Simulation summary

## HfNiGe (F-43m, No. 216)
DFT-PBEsol results
volume: 16 Å³/atom

## LaB6 (lanthanum hexaboride) (Pm-3m, No. 221), -2.4% (001) biaxial strain
PET-OMat-S (machine-learned potential) results
volume: 10 Å³/atom
measured: unstrained LaB6 (Pm-3m): volume = 10.26 Å³/atom (diffraction)

## B6O (boron suboxide) (R-3m, No. 166)
PET-OMAD-S (machine-learned potential) results
volume: 7 Å³/atom
measured: volume = 7.34 Å³/atom (diffraction)

## B1 strontium selenide, +1.5% (001) biaxial strain
DFT-r2SCAN results
volume: 32 Å³/atom
measured: unstrained SrSe (Fm-3m): volume = 30.23 Å³/atom (diffraction)

## chalcopyrite GaAlAs2
DFT-r2SCAN results
volume: 23 Å³/atom

## cubic cadmium selenide (F-43m, No. 216)
DFT-PBE results
volume: 30 Å³/atom
measured: CdSe (P63mc): volume = 28.05 Å³/atom (diffraction)

## LiGa2Ge (Fm-3m, No. 225)
DFT-r2SCAN results
volume: 18 Å³/atom

## HfZr3C4 (P4/mmm, No. 123)
DFT-r2SCAN results
volume: 13 Å³/atom

## TaSiC2 (P-4m2, No. 115)
DFT-r2SCAN results
volume: 12 Å³/atom

## coloradoite (mercuric telluride), at 4 GPa
PET-MAD-S 1.6 (machine-learned potential) results
volume: 33 Å³/atom
measured: HgTe (F-43m) at ambient pressure: volume = 33.85 Å³/atom (diffraction)

## TiAg (P4/nmm)
AM05 results
volume: 16 Å³/atom
measured: TiAg (P4/mmm): volume = 17.17 Å³/atom (diffraction)

## Pb (Fm-3m)
TPSS results
volume: 31 Å³/atom
measured: volume = 30.32 Å³/atom (diffraction)